Calculated properties

Formula, Method, Bulk modulus [GPa], expt.
brucite (magnesium hydroxide), revTPSS, 48, bulk modulus = 46 GPa (Brillouin scattering)